Calculated properties

With SevenNet-0 (machine-learned potential), we obtain for CsCuO in Cmcm, no. 63 a mean atomic volume of 27.3 Å3/atom. When it is measured, the volume is 25.60 Å³/atom (diffraction). Calculations on WGe3O8 in C2 with DFT-PBEsol yield an enthalpy of formation of -1.53 eV per atom. With DFT-PBEsol, we obtain for rutile germania in P4$_{2}$/mnm, no. 136 (uniaxial [100] strain of -1%) (remark: without LO-TO splitting) an ω$_{max}$(Γ) of 821 cm-1. In experiments on unstrained GeO2 (rutile-type, P42/mnm), the highest zone-centre phonon is 873 cm⁻¹ (300 K, micro-Raman spectroscopy). Calculations on Pd$_{3}$Ni$_{3}$Mn$_{2}$N$_{2}$ in P4mm, no. 99 (uniaxial [001] strain of +0.8%) with SevenNet-l3i5 (machine-learned potential) yield a strain energy per atom of -0.218 meV atom⁻¹ and a uniaxial stress σ (positive in tension) of 1.746 GPa.